Calculated properties

crystal & symmetry & system & measured & method & remark & result \\
\hline
XeF2 & I4/mmm & - & - & r2SCAN+D3(BJ) & - & mean atomic volume 20.9 Å3/atom \\
InGa4AlAs6 & P3m1 & - & - & PET-MAD-S 1.6 (machine-learned potential) & - & elastic stiffness coefficient c44 30.21 GPa; νH 0.255; calculated Vickers hardness (empirical relation) 5.553 GPa; longitudinal sound velocity vl (polycrystalline) 4.698 km/s; isotropic aggregate VS 2.695 km/s; Debye temperature from elastic constants 309.9 K \\
Rb2Te5 & C2/m & - & - & DFT-PBEsol & - & wavenumber of the lowest-lying optical phonon at the Brillouin zone centre (negative if imaginary) 42.38 cm^-1 \\
Nb3MoC2N2 & Pmm2 & - & - & DFT (r2SCAN) & - & mean atomic volume 10.9 Å3/atom \\
NaIn3 & I4/mmm & - & - & hybrid DFT (HSE06) & - & computed bandgap energy 0.00 eV \\
RbAgAlF6 & C2 & - & - & r2SCAN+SOC & - & density of states within about 0.2 eV of the Fermi energy 0.616 states/eV per atom \\
NaAg3ZrTe4 & P-43m & - & - & r2SCAN+rVV10 & - & CBM effective mass 1.13 m0 \\
ScPd2Ga2 & P-3m1 & - & - & DFT (LDA) & - & mean atomic volume 16.7 Å3/atom \\
tetragonal Ru2Ge3 & - & under biaxial strain of +1.5% in the (001) plane & unstrained Ru2Ge3 (P-4c2): volume 14.76 Å³/atom (diffraction) & DFT (r2SCAN) & - & mean atomic volume 15.5 Å3/atom \\
Al4AuCu & I422 & - & - & DFT (r2SCAN) & - & mean atomic volume 15.9 Å3/atom \\
Pb2SnSSe2 & Imm2 & - & - & mBEEF & - & E_form -0.46 eV atom⁻¹ \\
Ca3NbN3 & Cmcm & - & - & SCAN & - & computed bandgap energy 0.87 eV \\
orthorhombic ZrMo2O8 & - & -1% strain applied along the [010] axis & - & DFT-PBEsol & - & strain energy 0.246 meV per atom; axial stress under uniaxial loading (tensile positive) -0.428 GPa \\
CdHgZn2S4 & P-42m & [110], [001] shear strain component = +3.6% & - & hybrid DFT (HSE06) & without LO-TO splitting & highest phonon wavenumber at q = 0 (without LO–TO splitting) 305 cm^-1 \\
YScN2 & Pmmn & - & - & DFT (r2SCAN) & doubtful & CBM effective mass 0.22 m0 \\
BiGaF6 & R-3 & cell parameters taken from BiInF6 & - & DFT (r2SCAN) & - & wavenumber of the lowest-lying optical phonon at the Brillouin zone centre (negative if imaginary) 75.34 cm^-1; ⟨ε∞⟩ 2.376; mean long-wavelength refractive index 1.541; signed birefringence (nε − nω) 0.046 \\
Zn3CoN & P4/mmm & - & - & DFT-PBEsol & - & density of states within about 0.2 eV of the Fermi energy 0.376 states/eV per atom; spin polarization ratio near the Fermi energy 1.15 %; arithmetic mean of the Voigt and Reuss shear moduli 28.01 GPa; E_Hill 78.38 GPa; elastic stiffness coefficient c11 147.1 GPa; elastic stiffness coefficient c12 100.7 GPa \\
CaAl2Se4 & Cccm & - & - & DFT (r2SCAN) & - & ⟨ε∞⟩ 5.285; mean long-wavelength refractive index 2.299 \\
SrCaAg2Ga2 & P-3m1 & - & - & DFT (r2SCAN) & - & E_form -0.39 eV atom⁻¹ \\
TeBr3 & Cm & under 0.5 GPa & - & r2SCAN+D3(BJ) & without LO-TO splitting & highest phonon wavenumber at q = 0 (without LO–TO splitting) 228 cm^-1 \\
Pb5SnS5Se & P3m1 & - & - & PET-MAD-S 1.6 (machine-learned potential) & - & elastic stiffness coefficient c44 41.33 GPa; νH 0.290; longitudinal sound velocity vl (polycrystalline) 3.543 km/s; isotropic aggregate VS 1.927 km/s; Debye temperature from elastic constants 213.6 K \\
MgZnGeO4 & Cmc2_1 & - & - & r2SCAN+D3(BJ) & doubtful: it includes the strain energy of another functional's geometry & E_form -2.09 eV atom⁻¹ \\
TaMo4 & I4/m & +2.4% biaxial strain in the (001) plane & - & EAM (force field) & - & wavenumber of the lowest-lying optical phonon at the Brillouin zone centre (negative if imaginary) 131.1 cm^-1 \\
SrYPb4 & I-4m2 & - & - & optB88-vdW & doubtful: it relaxed to a cell whose proportions differ from the given one's by over 8% & mean atomic volume 35.2 Å3/atom \\